We ran HSE06@PBE on GeSi2N4 (P21/m) and found that its computed max. energy gap near EF is 5.236 eV and its computed gap between the highest occupied and lowest unoccupied levels is 5.236 eV.

We ran DFT-HSE06 on a neutral missing oxygen atom (V_O) (site 3 of 4) in Bi2Al4O9 (Pbam, orthorhombic) (30-atom supercell) and found that its computed max. energy gap near EF is 2.330 eV and its computed gap between the highest occupied and lowest unoccupied levels is 2.330 eV.

We ran DFT-r2SCAN on GeSi3 (C2/m, monoclinic) and found that its computed Eg is 0.71 eV.

We ran DFT-PBE on the (010) surface plane of GeC5Si2 (Cm, monoclinic) (6.0 Å thick) and found that its specific surface energy is 2.01 J/m^2.

We ran PBE+D3(BJ) on the (11-20) surface plane of BAlN2 (P3m1, trigonal) (8.6 Å thick) and found that its ionization energy is 5.11 eV.

When Cs2PtClF5 (I4mm, tetragonal) is calculated with r2SCAN+SOC (remark: doubtful: the cell and its end members may not have kept one structure), the energy relative to the composition-weighted average of Cs2PtF6 and Cs2PtCl6 in their Fm-3m forms is 18.31 meV/atom.

When chlorine replacing sulfur (Cl_S) in sodium chromium disulfide (R-3m, rhombohedral) (-3% biaxial strain in the (0001) plane, 1/14 doping) is calculated with r2SCAN+rVV10 (remark: doubtful: it includes the strain energy of another functional's geometry), the energy of substitution is 0.52 eV.

Experiment gives bulk Ta2O5 (Amm2) a band gap of 4.0 eV (powder, diffuse reflectance). When the (010) surface of Ta2O5 (Cmmm) (6.5 Å film) is calculated with PW91, the computed lowest direct band-gap energy E_dir is 3.031 eV.

We ran DFT (LDA) on a free-standing 2D crystal of MoSTe (Cm, monoclinic) (1L) and found that its CBM depth below vacuum is 4.19 eV.

When bismuth replacing molybdenum (Bi_Mo) in WMoS4 (P-3m1, trigonal) (site fraction 1/8) is calculated with DFT (LDA), the max. atomic spin moment ms is 0.174 μB.

We ran DFT-PBE on the (11-20) surface plane of TiNbAlC (P6_3mc, hexagonal) (7.7 Å thick) and found that its average nearest-neighbor distance is 2.256 Å, its separation of the film's two opposite outermost atomic planes is 6.107 Å and its min. internuclear distance is 2.039 Å.

When MnCoS2 (R-3m, rhombohedral) is calculated with MACE-MPA-0 (machine-learned potential), the V/N is 14.8 Å³ per atom.